First-principles data

| Formula | Symmetry | System | Method | Remark | Result | experimental value |
|---|---|---|---|---|---|---|
| P4SeS | P-1 | - | vdW-DF3-opt2 | doubtful: the gap is so narrow that the bands may be inverted | harmonic average of the effective mass of holes over crystal directions 0.355 m_0 | - |
| zinc selenide (ZnSe) | I4/m | - | r2SCAN | - | mean atomic volume 27.0 A^3/atom | ZnSe (F-43m): volume 22.55 Å³/atom (diffraction) |
| sodium indium gallium sulfide (NaInGa2S4) | I4/m | - | r2SCAN | - | mean atomic volume 23.7 A^3/atom | - |
| Au2HgGeTe4 | I-42m | on the lattice of Au2HgSiTe4 | HSE06 | - | electronic density of states near the Fermi level (within about 0.2 eV) 0.028 states/eV per atom | - |
| NOClF4 | I4cm | - | r²SCAN+D3(BJ) | doubtful | mean atomic volume 14.0 A^3/atom | - |
| hexagonal close-packed Ru | - | +3% uniaxial strain along [0001] | EAM (force field) | - | mean atomic volume 14.1 A^3/atom | unstrained Ru (P63/mmc): volume 13.55 Å³/atom (diffraction) |
| cadmium indium gallium telluride (CdInGaTe4) | I-4 | - | HSE06 | - | mean atomic volume 34.3 A^3/atom | - |
| Cd4HgSSe4 | R3m | +0.8% biaxial strain in the (0001) plane | HSE06 | - | calculated energy band gap 0.95 eV | - |
| Sn3Ge8Pb | P3m1 | -2.25% biaxial strain in the (11-20) plane, other dimensions held | r2SCAN | - | strain energy 12.98 meV/atom; average in-plane stress (σ_xx + σ_yy)/2 (tensile > 0) -3.563 GPa | - |
| CdZn4S2Te3 | R3m | -1.6% biaxial strain in the (10-10) plane | PBEsol | - | lowest optical phonon frequency at Γ (imaginary shown as negative) 25.99 cm^-1 | - |
| intermetallic RuGa2 | Fddd | - | MACE-MPA-0 (machine-learned potential) | - | mean atomic volume 14.4 A^3/atom | - |
| magnesium nickel oxide (Mg2NiO3) | Immm | - | r2SCAN | - | net spin moment 0.00 Bohr magnetons per atom | - |
| wurtzite CdO | P63mc | +3% biaxial strain in the (10-10) plane | HISS | - | calculated energy band gap 1.82 eV | unstrained CdO (Fm-3m): optical gap 2.5 eV (direct) |
| InAl5AsSb5 | P3m1 | at 6 GPa | r2SCAN | - | calculated energy band gap 1.18 eV | - |
| Cd4MgSe4Te | Imm2 | - | HSE06 | - | calculated energy band gap 1.56 eV | - |
| ordered TiTa2.5Nb0.5 | I4/mmm | - | PET-OMAD-S (machine-learned potential) | - | C44 28.58 GPa; ν_VRH 0.426; v_L (polycrystal) 3.743 km/s; transverse acoustic velocity v_T in polycrystalline form 1.342 km/s; Debye temperature from elastic constants 175.6 K | - |
| potassium gallium fluoride (K2GaF5) | P4/mmm | - | PBEsol | - | C33 110.1 GPa; C44 6.31 GPa; ν_VRH 0.302; v_L (polycrystal) 3.730 km/s; transverse acoustic velocity v_T in polycrystalline form 1.988 km/s; Debye temperature from elastic constants 257.0 K | - |
| antiperovskite Mg3NSb | - | - | PBEsol | without LO-TO splitting | top zone-centre optical mode 453 cm^-1 | - |
| In4P3Te | Pm-3m | - | WC | - | electronic density of states near the Fermi level (within about 0.4 eV) 0.397 states/eV per atom | - |
| hafnium zirconium niobium nitride (Hf2ZrNbN4) | P4mm | - | PBEsol | - | C33 602.7 GPa; C44 113.2 GPa; ν_VRH 0.263; v_L (polycrystal) 6.769 km/s; transverse acoustic velocity v_T in polycrystalline form 3.840 km/s; Debye temperature from elastic constants 566.7 K | - |
| zirconium titanium tin phosphide (Zr3Ti3Sn2P) | P-62m | - | r2SCAN | - | volumetric mass density 6.542 g cm⁻³; mean distance to the closest neighbouring atom 2.692 Å; unit-cell edge length a 7.246 Å; c lattice constant 3.828 Å; ⟨d_NN⟩ (Sn site, 9-fold coordination) 2.927 Å | - |
| lead tin iodide (Pb2SnI6) | C2/m | - | LDA | - | electron band mass 0.30 m_0 | - |
| PbGe5 | Imm2 | - | LDA | - | calculated energy band gap 0.00 eV | - |
| intermetallic Sc2CdGa | Fm-3m | on the lattice of Sc2ZnGa | MACE-MPA-0 (machine-learned potential) | without LO-TO splitting | top zone-centre optical mode 222 cm^-1 | - |
| intermetallic MgYIr2Ga2 | P-3m1 | - | PBEsol | - | electronic density of states near the Fermi level (within about 0.2 eV) 0.298 states/eV per atom; isotropic shear modulus μ (Hill approximation) 58.38 GPa; modulus of elasticity (Hill average) 150.4 GPa; C11 247.5 GPa; C12 105.9 GPa; C13 74.44 GPa | - |
| TiTeHBr | R3m | - | rVV10 | - | harmonic average of the effective mass of holes over crystal directions 1.132 m_0 | - |
| Cd4HgS4Te | Imm2 | -2% biaxial strain in the (001) plane | r2SCAN | - | strain energy 3.082 meV/atom; average in-plane stress (σ_xx + σ_yy)/2 (tensile > 0) -0.920 GPa | - |
| intermetallic Hf4Al3 | P6/mmm | - | r2SCAN | - | electronic density of states near the Fermi level (within about 0.2 eV) 0.358 states/eV per atom | - |
| MgZn3S3Te | P3m1 | - | r2SCAN | - | lowest optical phonon frequency at Γ (imaginary shown as negative) 36.96 cm^-1; average lattice thermal conductivity at room temperature 7.262 W m⁻¹ K⁻¹; phonon thermal conductivity perpendicular to the c-axis at room temperature 8.180 W m⁻¹ K⁻¹; phonon thermal conductivity along the c-axis at room temperature 5.426 W m⁻¹ K⁻¹; direction-averaged lattice contribution to the thermal conductivity at room temperature with every element isotopically pure 7.541 W m⁻¹ K⁻¹ | - |
| barium palladium bismuth oxide (BaPdBiO6) | P312 | - | HSE06 | without LO-TO splitting | top zone-centre optical mode 657 cm^-1 | - |
| ordered Hg0.6Zn0.4Te | I-4m2 | +1.2% uniaxial strain along [001] | HSE06 | - | mean atomic volume 32.8 A^3/atom | - |
| intermetallic La2In3Sn | Cm | - | PBEsol | - | lowest optical phonon frequency at Γ (imaginary shown as negative) 52.19 cm^-1; EPC constant λ 0.348; electron mean free path at room temperature 5.509 nm | - |